Computed values

[HSE] distrontium copper trioxide (Sr2CuO3) in Immm, #71, [001] axis strained by +2%, remaining dimensions unchanged: theoretical band gap = 0.00 eV; vs measured: unstrained Sr2CuO3 (Immm): optical gap = 1.5 eV (roughly, the absorption edge, at an unstated temperature)
[GGA-PBEsol] dizinc stannate (Zn2SnO4) in Pbam, #55: lowest optical phonon frequency at Γ (imaginary shown as negative) = 50.27 1/cm, average κL at room temperature = 9.587 W m⁻¹ K⁻¹, mean κ_lat of the monoisotopic crystal at room temperature = 9.753 W m⁻¹ K⁻¹
[SevenNet-0 (machine-learned potential)] RbLaPbF6 in P3 (remark: without LO-TO splitting): maximum zone-center phonon frequency (no LO-TO splitting) = 365 1/cm
[revTPSS] W3Mo5 in Im-3m, #229 (remark: doubtful: it includes the strain energy of another functional's geometry): formation enthalpy = 0.00 eV/atom